Calculated properties

DFT (PBEsol) gives CsLaS₂ (R3m) an average volume per atom of 31.6 Å³/atom.

MACE-MPA-0 (machine-learned potential) predicts that Ti₄CoSi (I422) has an average volume per atom of 14.9 Å³/atom.

DFT (PBEsol) gives Cs₂SeCl₄Br₂ (I4/mmm) an average volume per atom of 31.3 Å³/atom.

MS0 gives SrH4O2BrCl (Cm) an average volume per atom of 18.4 Å³/atom.

DFT (PBEsol) gives LuNi₂B₂C (I4/mmm) (ε_[001] = +1.5%, uniaxial) an average volume per atom of 10.3 Å³/atom.

PET-MAD-S 1.6 (machine-learned potential) predicts that NaZn₄As₃ (R-3m) has an average volume per atom of 20.1 Å³/atom. As measured, it has a volume of 20.61 Å³/atom (200 K, diffraction).

r²SCAN+D3(BJ) gives Cs₂La₂SSe₃ (P3m1) (under biaxial strain of +1.5% in the (0001) plane) an average volume per atom of 35.5 Å³/atom.

r2SCAN meta-GGA gives SrHfO₃ (C2/m) an average volume per atom of 15.1 Å³/atom.

DFT-LDA gives SrNi₂Al (R-3m) an average volume per atom of 18.6 Å³/atom.

r2SCAN meta-GGA gives ZrSc (Pmma) (periodic 3/3 multilayer) an average volume per atom of 24.1 Å³/atom.

PET-MAD-S 1.6 (machine-learned potential) predicts that Sc₄S₄TeSe (C2/m) has an average volume per atom of 24.1 Å³/atom.

DFT (PBEsol) gives AgCr₂BiBr₈ (I422) (remark: not the ground state) an average volume per atom of 26.6 Å³/atom.

TM predicts that Ti3ZnAl2 (Cmmm) has an average volume per atom of 15.5 Å³/atom.

DFT (PBEsol) gives rock-salt SnSb an average volume per atom of 28.2 Å³/atom. Experimentally, it has a volume of 28.79 Å³/atom (diffraction).

PET-MAD-S 1.6 (machine-learned potential) gives orthorhombic Cu₂GeSe₃ (Imm2) (under biaxial strain of +0.5% in the (001) plane) an average volume per atom of 21.7 Å³/atom. Experimentally, unstrained Cu2GeSe3 (Cc) has a volume of 21.48 Å³/atom (293 K, diffraction).

PET-OMat-S (machine-learned potential) gives NbNi5 (F-43m) an average volume per atom of 11.9 Å³/atom.